DFT-PBEsol predicts that LuAlC (space group Cmcm) has a calculated band gap of 0.00 eV.

MACE-MPA-0 (machine-learned potential) predicts that Ni2Mg (space group Pnma) has an E_f of -0.07 eV per atom. Measurements on Ni2Mg (P63/mmc) find a formation enthalpy of -13.5 kcal/mol, or -0.195 eV/atom (298 K).

hybrid DFT (HSE06) predicts that BeCa3N2O (space group P4/mmm) (remark: without LO-TO splitting) has a highest phonon wavenumber at q = 0 (without LO–TO splitting) of 1262 1/cm.

MS2 predicts that SbAlPAs (space group I41md) (remark: doubtful: it includes the strain energy of another functional's geometry) has an E_f of -0.06 eV per atom.

DFT (r2SCAN) gives BiPb4SbBr2 (space group Imma) an average volume per atom of 34.2 Å3/atom.

DFT-PBEsol gives NiPt2Pd3Fe2 (space group Pmm2) an average volume per atom of 13.5 Å3/atom.

hybrid DFT (HSE06) gives molybdenum ditelluride (space group P6_3mc) (remark: doubtful: it includes the strain energy of another functional's geometry) an E_f of -0.12 eV per atom. In experiments on MoTe2 (P21/m), the formation enthalpy is -84 kJ/mol (powder, 298.15 K, quoted from O'Hare and Hope).

WC predicts that CsH (space group Fm-3m) (on the lattice of RbH) has a Voigt-Reuss-Hill Poisson ratio ν_VRH of 0.268, a speed of sound (longitudinal, polycrystalline) of 2.729 km s⁻¹, a transverse acoustic velocity vT in polycrystalline form of 1.536 km s⁻¹ and an elastic Debye temperature θD of 171.1 K.